Computed values

At the DFT (LDA) level, orthorhombic magnesium tin oxide MgSn<sub>3</sub>O<sub>4</sub> (space group Amm2) shows a volume of 16.5 Å³ per atom.

According to revPBE, monoclinic Sr<sub>2</sub>SbVO<sub>6</sub> (space group Pm) has a volume of 16.9 Å³ per atom.

At the PBE+D3(BJ) level, monoclinic ordered In<sub>0.5</sub>Al<sub>0.5</sub>N (space group Cm) shows a volume of 13.0 Å³ per atom.

According to MACE-MPA-0 (machine-learned potential), zincblende AlP has a volume of 20.7 Å³ per atom.

According to MACE-MPA-0 (machine-learned potential), Li4ClF3 (space group Pm-3m) has a volume of 11.2 Å³ per atom.

According to rev-vdW-DF2, monoclinic tungsten molybdenum vanadium sulfide WMoVS<sub>6</sub> (space group Cm) has a volume of 17.4 Å³ per atom.

At the GFN1-xTB (tight binding) level, β-Sn (space group I41/amd) shows a volume of 22.2 Å³ per atom. As measured, it has a volume of 27.05 Å³/atom (diffraction).

At the optB88-vdW level, cubic ordered Cd<sub>0.75</sub>Hg<sub>0.25</sub>Te (space group P-43m) shows a volume of 36.8 Å³ per atom.

At the DFT-PBEsol level, alpha-quartz SiO<sub>2</sub> (space group P3<sub>2</sub>21) shows a volume of 12.8 Å³ per atom. Measurements on SiO2 (P3221) find a volume of 12.62 Å³/atom (diffraction).

According to RPBE, cubic ordered ZnSe<sub>0.75</sub>S<sub>0.25</sub> (space group P-43m) has a volume of 23.5 Å³ per atom.

At the rev-vdW-DF2 level, hexagonal BN (space group P-6m2) shows a volume of 8.9 Å³ per atom. Experimentally, BN (F-43m) has a volume of 5.91 Å³/atom (diffraction).

At the DFT-PBEsol level, Cu6AlBi (space group P-6m2) shows a volume of 13.8 Å³ per atom.